At the PET-OMat-S (machine-learned potential) level, tetragonal CaIn₂Si₂ (P4mm) (+1% uniaxial strain along [001]) shows a cell volume per atom of 28.6 Å^3/atom. At the rVV10 level, SnMgO2 (P4mm) shows an elastic constant C11 of 100.9 GPa, an elastic constant C12 of 76.43 GPa, an elastic constant C13 of 9.04 GPa, an elastic constant C33 of 18.50 GPa and an elastic constant C44 of -4.64 GPa. According to r2SCAN, rutile-type nickel(II) fluoride (-1.6% biaxial strain in the (001) plane) has a cell volume per atom of 10.8 Å^3/atom. As measured, unstrained NiF2 (P42/mnm) has a volume of 11.11 Å³/atom (diffraction). At the MACE-MPA-0 (machine-learned potential) level, Zr2CB (P4/mmm) (on the lattice of Zr2CN) shows a polycrystalline shear modulus in the Voigt-Reuss-Hill approximation of 158.1 GPa, an isotropic Young's modulus in the Voigt–Reuss–Hill (VRH) scheme of 404.5 GPa, an elastic constant C11 of 492.6 GPa, an elastic constant C12 of 249.6 GPa, an elastic constant C13 of 161.7 GPa and an elastic constant C33 of 614.2 GPa. According to r²SCAN+rVV10, tetragonal LaBiGa₂O₆ (I4̄2m) has a directional harmonic mean hole mass ⟨1/mh*⟩⁻¹ of 1.419 m₀. According to PBE, rhombohedral Pb₂SnHfO₆ (R3m) (-4.5% uniaxial strain along [11-20]) has a lattice parameter a of 5.866 Å, a lattice constant c of 14.77 Å, a D_calc of 9.439 g/cc, an avg. NN distance rNN of 2.125 Å, a shortest O–neighbor distance in the first coordination shell of 2.018 Å and a longest O bond length in the first coordination shell of 2.174 Å. At the rVV10 level, cubic Li₂AgSn (Fm3̄m) shows a formation energy of -0.31 eV/atom. According to PET-MAD-S 1.6 (machine-learned potential), tetragonal ZnHgS₂ (P4/mmm) has a frequency of the lowest Γ-point optical mode (negative values denote imaginary frequencies) of -87.81 cm-1. According to r2SCAN, cubic Ba₄Bi₃ (I4̄3d) (-0.75% biaxial strain in the (111) plane) has a lattice parameter a of 10.64 Å, a D_calc of 6.484 g/cc, an avg. NN distance rNN of 3.562 Å, a shortest Ba–neighbor distance in the first coordination shell of 3.561 Å, a longest Ba bond length in the first coordination shell of 4.081 Å and an εzz (z normal to the (111) plane) of 0.738 %. As measured, unstrained Ba4Bi3 (I-43d) has a = 10.55 Å (single crystal, single-crystal X-ray diffraction). At the PET-OMAD-S (machine-learned potential) level, Sn2SiGe3 (P3m1) shows a cell volume per atom of 26.0 Å^3/atom. At the LDA level, rhombohedral PbSnCl₄ (R3̄m) (-1.2% biaxial strain in the (11-20) plane) shows a computed lowest direct band-gap energy E_dir of 2.888 eV. At the LDA level, monoclinic Al₁₀P₈SbAs (Pm) (remark: doubtful: it includes the strain energy of another functional's geometry) shows a formation energy of -0.51 eV/atom.